DFT results

GeO$_{2}$ (space group Cc, No. 9) / r2SCAN+D3(BJ) / mean electronic relative permittivity 2.612 / long-wavelength refractive index (mean over directions) 1.616 [lab value: GeO2 (P42/mnm): electronic permittivity = 4.4 (along c); GeO2 (quartz, P3121): refractive index = 1.735]
YAgSSe (space group Cmm2), +1.5% uniaxial strain along [010] / DFT (PBEsol) (remark: doubtful) / mean electronic relative permittivity 9.097 / long-wavelength refractive index (mean over directions) 3.016
Ra$_{2}$AsPH$_{2}$ (space group Pm, No. 6) / DFT (PBEsol) (remark: doubtful) / mean electronic relative permittivity 7.362 / long-wavelength refractive index (mean over directions) 2.713
Ba$_{4}$PoTe$_{3}$ (space group Pm$\bar{3}$m, No. 221) / DFT (PBEsol) / mean electronic relative permittivity 6.460 / long-wavelength refractive index (mean over directions) 2.542 / birefringence (extraordinary less ordinary index) 0.000
SrYInSnO$_{6}$ (space group R3, No. 146) / SOGGA / mean electronic relative permittivity 4.320 / long-wavelength refractive index (mean over directions) 2.079 / birefringence (extraordinary less ordinary index) -0.069
ThNCl (space group P4/nmm, No. 129) / DFT (PBEsol) / mean electronic relative permittivity 6.146 / long-wavelength refractive index (mean over directions) 2.479 / birefringence (extraordinary less ordinary index) -0.181
CaTlO6Br (space group P312), on the lattice of CaTlO6I / DFT (PBEsol) (remark: doubtful) / mean electronic relative permittivity 4.718 / long-wavelength refractive index (mean over directions) 2.172
Sr5AsP7 (space group Cm) / r2SCAN meta-GGA / mean electronic relative permittivity 7.997 / long-wavelength refractive index (mean over directions) 2.828
CdZn$_{5}$S$_{5}$Se (space group P3m1, No. 156) / DFT (PBEsol) (remark: doubtful) / mean electronic relative permittivity 6.371 / long-wavelength refractive index (mean over directions) 2.524
Ag2ZnSiSe2S2 (space group C2) / r2SCAN meta-GGA / mean electronic relative permittivity 6.439 / long-wavelength refractive index (mean over directions) 2.537
La3CuSnSe7 (space group P63), -1.2% biaxial strain in the (0001) plane / DFT (PBEsol) (remark: doubtful) / mean electronic relative permittivity 9.839 / long-wavelength refractive index (mean over directions) 3.137
ordered Cs$_{0.5}$Rb$_{0.5}$AuTeSe$_{2}$ (space group C2, No. 5), +0.5% uniaxial strain along [100] / DFT (PBEsol) (remark: doubtful) / mean electronic relative permittivity 10.34 / long-wavelength refractive index (mean over directions) 3.216
MgZrIrIn (space group F$\bar{4}$3m, No. 216), +3% uniaxial strain along [110] / DFT (PBEsol) (remark: doubtful) / mean electronic relative permittivity 20.81 / long-wavelength refractive index (mean over directions) 4.562
HfZr$_{2}$S$_{6}$ (space group C2/m, No. 12) / DFT (PBEsol) (remark: doubtful) / mean electronic relative permittivity 11.39 / long-wavelength refractive index (mean over directions) 3.375
AcLu$_{3}$O$_{4}$Se$_{2}$ (space group Cm, No. 8) / r2SCAN meta-GGA / mean electronic relative permittivity 5.181 / long-wavelength refractive index (mean over directions) 2.276
tetragonal PbTiO$_{3}$ (space group P4mm, No. 99), +0.75% shear strain between [001] and [100] / DFT-LDA / mean electronic relative permittivity 6.565 / long-wavelength refractive index (mean over directions) 2.562 [lab value: unstrained PbTiO3 (P4mm): electronic permittivity = 6.25, refractive index = 2.668 (ceramic, at 633 nm)]
scheelite CaWO$_{4}$ / r2SCAN+D3(BJ) / mean electronic relative permittivity 3.642 / long-wavelength refractive index (mean over directions) 1.908 / birefringence (extraordinary less ordinary index) 0.013 [lab value: electronic permittivity = 3.75 (scheelite, along c), refractive index = 1.918 (scheelite, at 589 nm), size of the birefringence = 0.016 (scheelite, at 589 nm, natural)]
GeS$_{2}$ (space group Pna2$_{1}$, No. 33) / r2SCAN+D3(BJ) / mean electronic relative permittivity 5.467 / long-wavelength refractive index (mean over directions) 2.338 [lab value: GeS2 (amorphous): refractive index = 2.2 (at 589 nm)]
NbRhSi (space group F-43m) / DFT (PBEsol) (remark: doubtful) / mean electronic relative permittivity 23.09 / long-wavelength refractive index (mean over directions) 4.805
MgSbSeSI (space group C2/m, No. 12) / AK13 / mean electronic relative permittivity 6.506 / long-wavelength refractive index (mean over directions) 2.551
Tl4AgBr3I2 (space group C2/m), on the lattice of Tl4InBr3I2 / DFT (PBEsol) / mean electronic relative permittivity 5.518 / long-wavelength refractive index (mean over directions) 2.349
RbGaBr$_{3}$ (space group C2/m, No. 12) / r2SCAN+D3(BJ)-ATM / mean electronic relative permittivity 2.867 / long-wavelength refractive index (mean over directions) 1.693
Li2LaBiSe3S (space group Pm) / r2SCAN meta-GGA / mean electronic relative permittivity 7.478 / long-wavelength refractive index (mean over directions) 2.735
ZnIn$_{2}$Se$_{4}$ (space group P$\bar{4}$2m, No. 111) / DFT (PBEsol) (remark: doubtful) / mean electronic relative permittivity 8.298 / long-wavelength refractive index (mean over directions) 2.881 [lab value: ZnIn2Se4 (I-4): electronic permittivity = 6.84 (film, nanostructure, transmittance and reflectance)]
Rb$_{3}$AuBr$_{2}$ (space group Immm, No. 71) / r2SCAN meta-GGA / mean electronic relative permittivity 2.765 / long-wavelength refractive index (mean over directions) 1.663
LiYAuIn (space group F$\bar{4}$3m, No. 216), on the lattice of LiYAuAl / DFT (PBEsol) (remark: doubtful) / mean electronic relative permittivity 20.83 / long-wavelength refractive index (mean over directions) 4.564
RbAuS$_{2}$ (space group P4/mbm, No. 127) / r2SCAN meta-GGA / mean electronic relative permittivity 5.678 / long-wavelength refractive index (mean over directions) 2.383
YScSb$_{2}$O$_{8}$ (space group I$\bar{4}$m2, No. 119) / DFT (PBEsol) / mean electronic relative permittivity 4.439 / long-wavelength refractive index (mean over directions) 2.107 / birefringence (extraordinary less ordinary index) 0.209
Li4MgZn3As4 (space group P-43m) / DFT (PBEsol) (remark: doubtful) / mean electronic relative permittivity 11.55 / mean lattice thermal conductivity at 300 K 4.895 W/(m K) / mean lattice thermal conductivity at 300 K with a single isotope of each element 5.002 W/(m K) / long-wavelength refractive index (mean over directions) 3.398
NaAgGe$_{2}$H$_{6}$ (space group Pm, No. 6) / r2SCAN meta-GGA / mean electronic relative permittivity 4.337 / long-wavelength refractive index (mean over directions) 2.082
Ca2Ta2O7 (space group C2/m) / r2SCAN meta-GGA / mean electronic relative permittivity 3.204 / long-wavelength refractive index (mean over directions) 1.790
CdZn$_{2}$SSe$_{2}$ (space group Cm, No. 8), +3% uniaxial strain along [100], other dimensions held / r2SCAN+D3(BJ)-ATM / mean electronic relative permittivity 6.214 / long-wavelength refractive index (mean over directions) 2.493